First-principles data

Rb5H3Cl2 (C2/m, monoclinic) by HSE06 -> shortest interatomic distance 2.814 Å
TaRh2 (Cmcm, orthorhombic), (001) surface, 3.9 Å film by PBEsol -> E_surf 2.84 J/m^2
SiCO4 (P1, triclinic) by SevenNet-0 (machine-learned potential) -> transverse elastic wave velocity in the polycrystal 3.932 km s⁻¹, elastic Debye temperature θ_D 562.9 K
Sr2SnO4 (P42/ncm, tetragonal), Na dopant on a Sn site, 1 in 4 by HSE06 -> calculated widest DOS gap near the Fermi level E_F 2.329 eV, calculated occupied-unoccupied gap 0.435 eV, net spin magnetic moment per cell 3 Bohr magnetons, max. atomic spin moment m_s 0.702 Bohr magnetons; vs experimental value: undoped Sr2SnO4 (Cmce): optical gap = 4.6 eV (roughly, at an unstated temperature, by optical absorption)
MgMnCo3O8 (C2, monoclinic), neutral Mn self-interstitial, 26-atom cell, from the pure elements by PBEsol -> E_f -0.98 eV
HgCd3S4 (Amm2, orthorhombic) by PBEsol+D3 (remark: doubtful: it includes the strain energy of another functional's geometry) -> enthalpy of formation -0.58 eV per atom
Hf2Nb4CN5 (P3m1, trigonal) by optB88-vdW -> mean density of states in a window of roughly ±0.4 eV centred on E_F 0.319 states/eV per atom
V3Mn2Al2 (R-3m, rhombohedral), (10-11) surface, 3.5 Å film by PBEsol+DMFT -> largest long-lived d-shell local moment in the paramagnetic state 3.558 Bohr magnetons, maximum equal-time d-shell moment 3.706 Bohr magnetons
Al5Ga3P4As4 (Cm) by r²SCAN -> calculated energy gap 0.71 eV
Ca2Pd6Sb (C2/m, monoclinic) by r²SCAN+D3(BJ)+SOC (remark: doubtful: it includes the strain energy of another functional's geometry) -> enthalpy of formation -0.63 eV per atom
Cs4Ca2Cl4IBr3 (Amm2) by PBEsol -> V/N 37.2 Å3/atom
SrCaNI (R-3m), (11-20) surface, 7.7 Å film by PET-OMat-S+D3(BJ) (machine-learned potential) -> E_surf 0.66 J/m^2
MgRu2Al3 (P4/mmm, tetragonal), (101) surface, 11.7 Å film by SG4 -> mean density of states in a window of roughly ±0.2 eV centred on E_F 0.495 states/eV per atom
PdAgTl2Cl6 (I4/m), In substituting for Tl, 1 in 6 by PBEsol -> substitution energy 0.47 eV
TiPdNiAl (F-43m, cubic) by mBEEF -> mean density of states in a window of roughly ±0.4 eV centred on E_F 0.708 states/eV per atom
Pb4S2SeTe (Pm, monoclinic), neutral Pb vacancy (next to 1 S, 4 Se and 1 Te), 32-atom cell, from the pure elements by r²SCAN (remark: doubtful: it includes the strain energy of another functional's geometry) -> E_f 2.32 eV
Ta3V2N5 (P-6m2), O substituting for N (site 1 of 3), 1 in 20 by AM05+U -> mean density of states in a window of roughly ±0.4 eV centred on E_F 0.139 states/eV per atom
LaY5PSb5 (Cm) by PBEsol -> mean density of states in a window of roughly ±0.4 eV centred on E_F 0.193 states/eV per atom, enthalpy of mixing ΔH_mix from the C2/m end members La6PSb5 and Y6PSb5 4.465 meV/atom
VPt3S8 (P-3m1, trigonal), Ta dopant on a Pt site (site 1 of 2), 1 in 9 by r²SCAN (remark: doubtful: it includes the strain energy of another functional's geometry) -> substitution energy -1.14 eV
Ca2H3Br (P-3m1, trigonal), neutral Ca self-interstitial, 54-atom cell, from the pure elements by LDA (remark: doubtful: it includes the strain energy of another functional's geometry) -> E_f 3.72 eV
PdGeBi (C2/m, monoclinic), (100) surface, 4.4 Å film by r²SCAN -> E_surf 0.44 J/m^2
Cs2InBiI6 (R-3, rhombohedral), (10-10) surface, 7.7 Å film by HSE06 -> average distance from each atom to its closest neighbor 3.218 Å, vertical distance between the film's topmost and bottommost nuclei 8.766 Å, shortest interatomic distance 2.896 Å
GaSBr (Pmn21, orthorhombic), ultrathin sheet, 1 layer by HSE06+D3 -> cleaving energy 0.15 J/m^2
RbLiAg2Br4 (I222, orthorhombic), neutral Ag vacancy, 32-atom cell, from the pure elements by LDA (remark: doubtful: it includes the strain energy of another functional's geometry) -> E_f 0.62 eV
Pt4SSe5Te2 (P1), neutral Se interstitial, 24-atom cell by r²SCAN -> mean density of states in a window of roughly ±0.4 eV centred on E_F 0.263 states/eV per atom
MgIn6Sn2 (P-3m1, trigonal), (0001) surface, 9.9 Å film by LDA (VWN) (remark: doubtful: it includes the strain energy of another functional's geometry) -> E_surf 0.56 J/m^2
CuGa2AsTe2 (I-4m2, tetragonal), (100) surface, 8.3 Å film by PET-MAD-S 1.6 (machine-learned potential) -> E_surf 0.49 J/m^2
Ag2CrGaF8 (Cmmm) by vdW-DF-cx -> max. atomic spin moment m_s 2.742 Bohr magnetons
VNi5As (P4/mmm, tetragonal) by LDA -> mean density of states in a window of roughly ±0.4 eV centred on E_F 0.958 states/eV per atom, spin polarization near E_F 5.72 %, max. atomic spin moment m_s 0.213 Bohr magnetons
YbAl2Ge2 (P-3m1, trigonal) by HSE06 -> calculated energy gap 0.00 eV
L12 Pt3Ag, Sc dopant on an Ag site, 1 in 8 by HSE06 -> substitution energy -4.87 eV
ZnO2 (Pa-3, cubic), (001) surface, 9.8 Å film by HSE12 -> calculated energy gap 4.48 eV; vs experimental value: ZnO2 (Pa-3): band gap = 4.6 eV (nanostructure, optical absorption)